Crystal & Space group & Case & Theory & Remark & Calculated lowest direct bandgap [eV] & experimental value \\
\hline
ReO3-type tungstia & - & - & PBE0@PBE & doubtful: the k-mesh, or the interpolation on it, may be too coarse & 3.744 & WO3 (P21/c): smallest direct gap = 3.5 eV (direct optical gap, photoelectrochemical) \\
rhombohedral MgCdGaAl$_3$O$_8$ & #160 & lattice fixed to that of MgZnGaAl$_3$O$_8$ & PBE & - & 3.576 & - \\
tetragonal Li$_2$CdGeSe$_4$ & #121 & - & HSE03 & - & 2.064 & Li2CdGeSe4 (Pna21): band gap = 2.5 eV (powder, diffuse reflectance) \\
tetragonal KMgScN$_2$ & #115 & pressurized to 3 GPa & PBEsol & - & 2.710 & - \\
trigonal B$_3$AlN$_2$P$_2$ & #156 & - & r2SCAN & - & 0.948 & - \\
monoclinic B$_6$N$_5$P & #8 & biaxial ε$_∥$ = +1%, (010) plane & r2SCAN+D3(BJ)-ATM & - & 2.249 & - \\
orthorhombic Be$_2$Cd$_4$SeTe$_5$ & #25 & - & PBE0@PBE & - & 2.464 & - \\
orthorhombic Si$_2$GeSn & #25 & -2.4% (001) biaxial strain, out-of-plane dimension fixed & PBE0 & - & 1.589 & - \\